Computed values

1. ordered Ge0.75Sn0.25 [P-4m2]: PET-OMAD-S (machine-learned potential) shear modulus (Hill average) 28.57 GPa, Young's modulus (Hill average) 73.06 GPa, elastic constant C11 97.63 GPa, elastic constant C12 25.32 GPa, elastic constant C13 41.83 GPa, elastic constant C33 81.63 GPa
2. Pb4C3Ge [P-4m2]: PET-OMAD-S (machine-learned potential) shear modulus (Hill average) 30.35 GPa, Young's modulus (Hill average) 79.46 GPa, elastic constant C11 111.7 GPa, elastic constant C12 43.50 GPa, elastic constant C13 55.38 GPa, elastic constant C33 93.12 GPa
3. BaAl2ZrO6 [P4/mmm]: SevenNet-l3i5 (machine-learned potential) shear modulus (Hill average) 105.8 GPa, Young's modulus (Hill average) 267.0 GPa, elastic constant C11 277.8 GPa, elastic constant C12 160.6 GPa, elastic constant C13 113.6 GPa, elastic constant C33 347.9 GPa
4. ordered Mg0.5Zn0.5O [P-6m2]: DFT (PBE) shear modulus (Hill average) 50.40 GPa, Young's modulus (Hill average) 134.9 GPa, elastic constant C11 181.0 GPa, elastic constant C12 133.5 GPa, elastic constant C13 95.71 GPa
5. Mn2SnTiO6 [R3]: MACE-MPA-0 (machine-learned potential) shear modulus (Hill average) 64.53 GPa, Young's modulus (Hill average) 171.0 GPa, elastic constant C11 279.9 GPa, elastic constant C12 143.2 GPa, elastic constant C13 107.9 GPa, elastic constant C33 213.4 GPa
6. K2MgO2 [Immm]: DFT (PBE) shear modulus (Hill average) 14.95 GPa, Young's modulus (Hill average) 39.97 GPa, Poisson's ratio (Hill average) 0.337, longitudinal speed of sound in a polycrystal 5.062 km/s, transverse speed of sound in a polycrystal 2.513 km/s
7. PdZnAl [F-43m]: MACE-MPA-0 (machine-learned potential) shear modulus (Hill average) 11.39 GPa, Young's modulus (Hill average) 32.77 GPa, elastic constant C11 97.37 GPa, elastic constant C12 83.64 GPa, elastic constant C44 16.00 GPa, Poisson's ratio (Hill average) 0.438
8. TiCoNi2Al2 [Amm2]: PET-OMat-S (machine-learned potential) shear modulus (Hill average) 73.27 GPa, Young's modulus (Hill average) 190.2 GPa, Poisson's ratio (Hill average) 0.298, longitudinal speed of sound in a polycrystal 6.451 km/s, transverse speed of sound in a polycrystal 3.459 km/s, elastic Debye temperature 494.6 K
9. ordered Hg0.5Cd0.5S [P6_3mc]: Stillinger-Weber (force field) shear modulus (Hill average) 32.36 GPa, Young's modulus (Hill average) 83.21 GPa, elastic constant C11 110.0 GPa, elastic constant C12 43.76 GPa, elastic constant C13 39.90 GPa, elastic constant C33 115.4 GPa
10. InN [P6_3/mmc]: rev-vdW-DF2 shear modulus (Hill average) 34.22 GPa, Young's modulus (Hill average) 95.42 GPa, energy relative to the wurtzite structure 344.5 meV/atom, Poisson's ratio (Hill average) 0.394
11. ScP [P6_3mc], fixed InP cell: MACE-MPA-0 (machine-learned potential) shear modulus (Hill average) 16.04 GPa, Young's modulus (Hill average) 44.24 GPa, elastic constant C11 98.07 GPa, elastic constant C12 56.52 GPa, elastic constant C13 54.22 GPa, elastic constant C33 57.23 GPa
12. MoSiC2 [P3m1]: PET-OMat-S (machine-learned potential) shear modulus (Hill average) 65.72 GPa, Young's modulus (Hill average) 178.2 GPa, elastic constant C11 298.4 GPa, elastic constant C12 148.5 GPa, elastic constant C13 142.9 GPa, elastic constant C33 398.9 GPa
13. MnFeNi [P3m1]: SevenNet-0 (machine-learned potential) shear modulus (Hill average) 108.8 GPa, Young's modulus (Hill average) 290.3 GPa, elastic constant C11 531.2 GPa, elastic constant C12 249.0 GPa, elastic constant C13 139.5 GPa, elastic constant C33 522.9 GPa [experiment: MnFeNi (alloy, Fm-3m): shear modulus 76.1 GPa (293 K)]
14. ScN [Fm-3m], fixed InN cell: DFT (PBEsol) shear modulus (Hill average) 115.5 GPa, Young's modulus (Hill average) 265.6 GPa, elastic constant C11 228.8 GPa, elastic constant C12 75.18 GPa, elastic constant C44 151.9 GPa, Poisson's ratio (Hill average) 0.150
15. YLuO3 [P3m1]: SevenNet-l3i5+D3(BJ) (machine-learned potential) shear modulus (Hill average) 42.95 GPa, Young's modulus (Hill average) 117.5 GPa, elastic constant C11 258.9 GPa, elastic constant C12 155.8 GPa, elastic constant C13 99.60 GPa, elastic constant C33 167.3 GPa
16. Ge3C [P-4m2]: vdW-DF shear modulus (Hill average) 53.82 GPa, Young's modulus (Hill average) 129.4 GPa, elastic constant C11 135.3 GPa, elastic constant C12 42.49 GPa, elastic constant C13 41.90 GPa, elastic constant C33 129.7 GPa
17. CoRhAl4 [R-3m]: PET-OMat-S (machine-learned potential) shear modulus (Hill average) 33.91 GPa, Young's modulus (Hill average) 92.79 GPa, elastic constant C11 164.0 GPa, elastic constant C12 90.95 GPa, elastic constant C13 95.30 GPa, elastic constant C33 164.8 GPa
18. Pt2AgCu5 [Cmmm]: SevenNet-l3i5 (machine-learned potential) shear modulus (Hill average) 56.19 GPa, Young's modulus (Hill average) 151.2 GPa
19. Y2AsPSe8 [I-4m2]: SevenNet-l3i5 (machine-learned potential) shear modulus (Hill average) 11.35 GPa, Young's modulus (Hill average) 30.71 GPa, elastic constant C11 44.28 GPa, elastic constant C12 17.46 GPa, elastic constant C13 33.49 GPa, elastic constant C33 91.75 GPa
20. Zr3GeSn2 [Cm]: MACE-MPA-0 (machine-learned potential) shear modulus (Hill average) 33.73 GPa, Young's modulus (Hill average) 90.98 GPa, Poisson's ratio (Hill average) 0.349, longitudinal speed of sound in a polycrystal 4.437 km/s, transverse speed of sound in a polycrystal 2.139 km/s, elastic Debye temperature 255.8 K
21. wurtzite CdTe: Stillinger-Weber (force field) shear modulus (Hill average) 19.95 GPa, Young's modulus (Hill average) 51.79 GPa, elastic constant C11 70.63 GPa, elastic constant C12 30.39 GPa, elastic constant C13 26.98 GPa, elastic constant C33 74.15 GPa [experiment: CdTe (F-43m): shear modulus 14.2 GPa; CdTe (cubic, F-43m): Young's modulus 36.52 GPa]
22. La3YC [Pm-3m]: PET-MAD-S 1.6 (machine-learned potential) shear modulus (Hill average) 18.66 GPa, Young's modulus (Hill average) 47.69 GPa, elastic constant C11 71.33 GPa, elastic constant C12 18.02 GPa, elastic constant C44 14.65 GPa, Poisson's ratio (Hill average) 0.278
23. Sb2Sn2O7 [Fd-3m]: MACE-MPA-0 (machine-learned potential) shear modulus (Hill average) 73.60 GPa, Young's modulus (Hill average) 189.6 GPa, elastic constant C11 258.2 GPa, elastic constant C12 94.95 GPa, elastic constant C44 68.69 GPa, Poisson's ratio (Hill average) 0.288
24. Ti3V3C2N4 [C2/m]: PET-OMat-S (machine-learned potential) shear modulus (Hill average) 146.5 GPa, Young's modulus (Hill average) 369.6 GPa, Poisson's ratio (Hill average) 0.261, longitudinal speed of sound in a polycrystal 9.036 km/s, transverse speed of sound in a polycrystal 5.136 km/s, elastic Debye temperature 806.1 K
25. PtNi3Al4 [Pm]: PET-OMat-S (machine-learned potential) shear modulus (Hill average) 60.91 GPa, Young's modulus (Hill average) 161.4 GPa
26. HgCd2S2Se [P3m1]: PET-OMat-S (machine-learned potential) shear modulus (Hill average) 16.65 GPa, Young's modulus (Hill average) 44.86 GPa, elastic constant C11 76.39 GPa, elastic constant C12 37.09 GPa, elastic constant C13 33.02 GPa, elastic constant C33 80.80 GPa
27. Ni3Pd [P-6m2]: EAM (force field) shear modulus (Hill average) 55.00 GPa, Young's modulus (Hill average) 146.0 GPa, elastic constant C11 240.2 GPa, elastic constant C12 124.7 GPa, elastic constant C13 79.22 GPa, elastic constant C33 228.1 GPa
28. ordered Sn0.25Ge0.25Si0.5O2 [Pm]: SevenNet-0 (machine-learned potential) shear modulus (Hill average) 131.8 GPa, Young's modulus (Hill average) 335.2 GPa
29. Ga4Al2P5Sb [Cm]: MACE-MPA-0 (machine-learned potential) shear modulus (Hill average) 38.97 GPa, Young's modulus (Hill average) 100.3 GPa
30. InGa5P5Sb [P3m1]: MACE-MPA-0 (machine-learned potential) shear modulus (Hill average) 33.28 GPa, Young's modulus (Hill average) 85.62 GPa, elastic constant C11 106.1 GPa, elastic constant C12 44.93 GPa, elastic constant C13 39.66 GPa, elastic constant C33 144.5 GPa
31. Mg2MnRhNi4C2 [I4/mmm]: PET-OMat-S (machine-learned potential) (remark: not the ground state) shear modulus (Hill average) 84.02 GPa, Young's modulus (Hill average) 216.3 GPa, elastic constant C11 255.5 GPa, elastic constant C12 141.0 GPa, elastic constant C13 87.29 GPa, elastic constant C33 387.5 GPa
32. MgCuO2 [Pmn21]: SevenNet-0 (machine-learned potential) shear modulus (Hill average) 22.61 GPa, Young's modulus (Hill average) 63.46 GPa